First-principles data

RbNaMg2Bi2 (P4mm); r²SCAN+D3(BJ)-ATM; theoretical width of the largest electronic gap close to EF: 0.668 eV; theoretical occupied-unoccupied gap: 0.668 eV
RuPdO4(010) slab (Cmmm), t_film = 9.5 Å; PBEsol; surface energy per unit area: 1.0 J m-2
ScRhGe (Pnma), yttrium at the scandium position (Y_Sc), on 1 of 8 sublattice sites; vdW-DF3-opt2; density of states N(E) averaged over approximately EF ± 0.4 eV: 0.507 states/eV per atom
AgZn4(001) slab (Immm), t_film = 13.6 Å; r²SCAN; E_vac − EF: 4.1 eV
Mn2ZnC(11-20) slab (R3m), t_film = 8.4 Å; r²SCAN (remark: doubtful); E_vac − EF: 4.1 eV
TaSe2 (Cmce), atomically thin sheet, 1-layer; PET-OMat-S (machine-learned potential) (remark: doubtful: it includes the strain energy of another functional's geometry); formation energy from the elements: -0.8 eV/atom
Sc2Zn3Al(10-10) slab (P63/mmc), t_film = 9.1 Å; MS-B86bl; E_vac − EF: 3.3 eV
PtS2 (P63mc), atomically thin sheet, 2-layer stack; r²SCAN+D3(BJ); energy of cleavage: 0.4 J m-2
NbMoSi (P-62m); PBEsol; elastic modulus C33: 335.6 GPa; elastic modulus C44: 143.4 GPa; Poisson's ratio (Voigt–Reuss–Hill average): 0.280; polycrystalline P-wave velocity: 7.032 km s⁻¹; polycrystalline transverse sound velocity: 3.889 km s⁻¹; elastic Debye temperature θD: 521.8 K
RbCrSe2(11-20) slab (P-3m1), t_film = 5.7 Å; r²SCAN; valence band maximum below the vacuum level: 3.6 eV
TlFeS2 (C2/m); r²SCAN (remark: not the ground state; doubtful); average volume per atom: 22 Å^3/atom; vs experiment: volume = 23.69 Å³/atom (diffraction)
AcBr2I (Cmcm), (010) surface, 12.2 Å film; HISS; electron affinity χ: 3.2 eV
Li2ClBr (I-42d), iodine at the chlorine position (I_Cl), on 1 of 8 sublattice sites; r²SCAN; lattice constant a: 5.721 angstrom; cell parameter along the c axis: 11.31 angstrom; doped-site bond distance d_avg, averaged over the 4 nearest neighbours: 2.690 angstrom; ΔV_atom/V_atom: 3.290 %
RbKZn2P2 (P-3m1), (11-20) surface, 10.1 Å film; PBEsol+D3; valence band maximum below the vacuum level: 3.7 eV
ZrTi5NbBi (Amm2); PET-OMat-S (machine-learned potential); elastic Debye temperature θD: 271.3 K
Cd4HgO5(001) slab (I4/m), t_film = 4.7 Å; PBEsol (remark: doubtful); E_vac − EF: 5.1 eV
Zr3Ag (Pm-3n), Cu substituting for Ag, 1 in 8; LDA; density of states N(E) averaged over approximately EF ± 0.4 eV: 1.168 states/eV per atom
Tl4PbTe3 (I4/mcm), antimony at the tellurium position (Sb_Te) (10-fold site), 16.7% Sb doping; r²SCAN (remark: doubtful: the moment doesn't fit the electron count, so bands are partly filled on this k-mesh); theoretical width of the largest electronic gap close to EF: 0.426 eV; theoretical occupied-unoccupied gap: 0.000 eV; vs experiment: undoped Tl4PbTe3 (tetragonal, I4/mcm): band gap = 0.19 eV (single crystal, ellipsometry / UV-vis diffuse reflectance)
Zr3RhCu2Al3 (P-62m); MACE-MPA-0 (machine-learned potential); bulk modulus K: 113 GPa
TaCo(010) slab (Cmcm), t_film = 4.1 Å; SOGGA (remark: doubtful: it includes the strain energy of another functional's geometry); surface energy per unit area: 3.2 J m-2
HfZr3Au2 (P4mm); PBEsol; density of states N(E) averaged over approximately EF ± 0.2 eV: 0.475 states/eV per atom; Hill-averaged shear modulus GH: 49.75 GPa; Young's modulus (Voigt–Reuss–Hill average): 133.0 GPa; elastic modulus C11: 198.0 GPa; elastic modulus C12: 85.99 GPa; elastic modulus C13: 121.0 GPa
clinopyroxene MnGeO3; PBEsol+DMFT (remark: not the ground state); maximum dynamically screened moment of a d shell in the paramagnetic state: 4.862 μ_B; largest instantaneous d-shell moment m_inst: 4.876 μ_B
Ta2Mo2SSe7 (Pm), Te substituting for Se (site 4 of 7), 1 in 14; rVV10; density of states N(E) averaged over approximately EF ± 0.4 eV: 0.577 states/eV per atom
Sr5MgZn2 (Fmmm); r²SCAN; density of states N(E) averaged over approximately EF ± 0.4 eV: 1.064 states/eV per atom